Simulation summary

Formula, Symmetry, System, Theory, Remark, Result, measured
TeSe2, "C2, monoclinic", -, vdW-DF, -, formation energy per atom 0.0 eV/atom, -
Ca2BaTe3, "P-3m1, trigonal", -, PBEsol, -, low-frequency dielectric constant 13, -
rutile IrO2, -, uniaxial strain ε = -1% along [110], r2SCAN, -, electron-phonon mass enhancement parameter λ 0.164; electron MFP at 300 K 15.93 nm, -
ordered CaMgAu2Al0.5Ga0.5, "C222, orthorhombic", "biaxial ε_∥ = -4.5%, (010) plane", r2SCAN, -, calculated energy band gap 0.0 eV, -
ScTaP2, "R-3m, rhombohedral", -, r2SCAN, -, volume per atom 17 Å^3/atom, -
Sn2Cd2ZnTe5, "R3m, rhombohedral", -, HSE06, -, crystallographic density D_x 5.106 g/cc; mean nearest-neighbour distance 2.849 Å; unit-cell edge length a 4.522 Å; c 64.22 Å; average distance from the Sn site to its 4 nearest neighbors 3.148 Å, -
CaGa2SiN4, "I-42m, tetragonal", at p = 3 GPa, r2SCAN+D3(BJ), -, lowest optical phonon frequency at Γ (imaginary shown as negative) 202.7 cm-1; average high-frequency dielectric constant 5.333; zero-frequency electronic refractive index (directional average) 2.309; extraordinary minus ordinary refractive index -0.065, -
NiAl7, "Fm-3m, cubic", lattice parameters set to TiAl7 values, rSCAN, "doubtful: the k-mesh, or the interpolation on it, may be too coarse", density of states within about 0.2 eV of the Fermi energy 0.466 states/eV per atom, -
Ga2BAs3, "Imm2, orthorhombic", lattice parameters set to Ga2BP3 values, HSE06, -, calculated energy band gap 1.1 eV, -
Ag2HgGeTe4, "I-42m, tetragonal", "biaxial ε_∥ = +0.5%, (100) plane", PBEsol, -, ΔE vs. the undeformed cell 0.208 meV per atom; average in-plane stress (tensile positive) 0.210 GPa, -
ScSb3STe5, "R3m, rhombohedral", -, optB88-vdW, -, formation energy per atom -0.5 eV/atom, -
CsHgBrCl2, "P21/m, monoclinic", -, PBEsol+D3(BJ), -, effective mass of electrons 0.67 m0, -
CdScAsS, R3m, -, r2SCAN-L, -, effective mass of electrons 0.27 m0, -
ZnAlGaSe4, "I-4, tetragonal", -, LDA, -, directional harmonic mean hole mass ⟨1/m_h*⟩⁻¹ 0.315 m0; G_H 28.03 GPa; E_VRH 70.25 GPa; elastic stiffness coefficient c11 68.32 GPa; elastic stiffness coefficient c12 33.52 GPa; elastic stiffness coefficient c13 37.47 GPa, -
LaPbSbO6, "P312, trigonal", at p = 15 GPa, GW (G0W0 from HSE06), -, calculated energy band gap 4.8 eV, -
MgRh2NiC, "P4/mmm, tetragonal", -, LDA, -, volume per atom 12 Å^3/atom, -
hcp Cu, -, -, PBEsol, without LO-TO splitting, highest-frequency Γ mode without LO–TO splitting 260 cm-1, -
NbAsP, "C2/m, monoclinic", -, HSE06, -, formation energy per atom -0.7 eV/atom, -
CuIrS2, "P21/m, monoclinic", -, PBEsol, -, G_H 31.36 GPa; E_VRH 86.79 GPa; Poisson's ratio ν_H in the Hill approximation 0.384; longitudinal wave velocity of the polycrystalline aggregate 4.730 km s⁻¹; polycrystalline transverse sound velocity 2.055 km s⁻¹; Θ_D (elastic) 264.3 K, -
Sr2LaTaSe6, "R-3, rhombohedral", lattice parameters set to Ba2LaTaSe6 values, PBEsol, -, lowest optical phonon frequency at Γ (imaginary shown as negative) 22.96 cm-1, -
MgSnTe2, R-3m, at 1.5 GPa, BLYP, -, density of states within about 0.2 eV of the Fermi energy 0.024 states/eV per atom, -
ordered Cd0.25Zn0.75Te0.5Se0.5, "Pmm2, orthorhombic", -, Stillinger-Weber (force field), -, polycrystalline transverse sound velocity 2.237 km s⁻¹; Θ_D (elastic) 249.0 K, -
ordered ZnSi0.5Ge0.5Se3, "R3, rhombohedral", -, HSE06+D3(BJ), -, calculated energy band gap 1.0 eV, -
Li5TlO4, "P2/m, monoclinic", -, r2SCAN, -, volume per atom 10 Å^3/atom, Li5TlO4 (P42/nmc): volume 10.34 Å³/atom (diffraction)
La2Ni2Sn, "Immm, orthorhombic", -, BEEF-vdW, -, density of states within about 0.2 eV of the Fermi energy 0.592 states/eV per atom, -
PdNi5, "Cmmm, orthorhombic", -, r2SCAN+rVV10, -, net magnetic moment μ 0.7 Bohr magnetons per atom, -
orthorhombic BaSi2, Pnma, "+1.6% biaxial strain in the (010) plane, other dimensions held", r2SCAN, doubtful, low-frequency dielectric constant 18, -
SrCdAsI, R-3m, -, PET-OMat-S+D3(BJ) (machine-learned potential), -, formation energy per atom -1.1 eV/atom, -
CdBe7S5Se3, "P3m1, trigonal", -, HSE06, -, calculated energy band gap 2.8 eV, -
CoCuZnAl, "Cmm2, orthorhombic", -, HSE06, -, net magnetic moment μ 0.4 Bohr magnetons per atom, -
Ti6Al2N, "Fm-3m, cubic", -, r2SCAN+D3(BJ), -, density of states within about 0.2 eV of the Fermi energy 1.253 states/eV per atom, -
ordered Cd0.125Hg0.375Zn0.5Se, "P3m1, trigonal", -, PET-OMat-S+D3(BJ) (machine-learned potential), without LO-TO splitting, highest-frequency Γ mode without LO–TO splitting 226 cm-1, -